Simulation summary

| crystal | symmetry | observed | method | formation energy [eV per atom] |
|---|---|---|---|---|
| LiCoGe | Pnma | - | r2SCAN | -0.16 |
| YSb | P63/mmc | YSb (NaCl type, Fm-3m): formation enthalpy = -50 kcal/mol, or -1.08 eV/atom | r2SCAN+rVV10 | -1.20 |
| La₃FeO₅ | P6₃mc | - | r2SCAN+U | -3.19 |
| BaHfSe₃ | Pnma | - | r2SCAN | -1.90 |
| Li₃Y₃Sb₄ | I4̄3d | - | r2SCAN | -0.85 |
| CsCaCo4P4 | P4/mmm | - | r2SCAN | -0.69 |
| Na2CuCoF6 | P21/c | - | r2SCAN | -2.43 |
| NbSeCl₃ | P2/c | - | r2SCAN+rVV10 | -1.40 |
| Pb₂Tm₂Te₃S₂ | R3̄m | - | r2SCAN | -1.38 |
| AgUF₆ | P4₂/m | - | r2SCAN | -3.17 |
| Li₃BeF₅ | P2₁ | - | r2SCAN | -3.24 |
| La₃Pt₂ | P4/mbm | - | PBE | -0.93 |
| YIr | P6₃/mmc | YIr (phase not stated): formation enthalpy = -132 kJ/mol (298 K, high temperature calorimetry) | r2SCAN | -0.38 |
| CsAgI₂ | P4/nmm | - | HSE06 | -1.05 |
| CsRbS | P4/nmm | - | r2SCAN+rVV10 | -1.24 |
| LaVO₂N | C2 | - | r2SCAN | -2.69 |
| Mn4FeCr3F20 | P-1 | - | r2SCAN+U | -2.93 |
| KRhSn | P213 | - | r2SCAN | -0.09 |
| Na₂In₂GeS₆ | Fdd2 | - | r2SCAN+rVV10 | -0.90 |
| CsMoO3 | P4mm | - | rev-vdW-DF2 | -2.01 |
| TiMnFe4Si2 | P4/mmm | - | r2SCAN | -0.33 |
| alpha-SnS | Pnma | formation enthalpy = -100 kJ/mol | rev-vdW-DF2 | -0.54 |
| LaCuO₂ | Pa3̄ | - | PBE | -2.15 |
| CeMgAg | P6̄2m | - | PBE | -0.15 |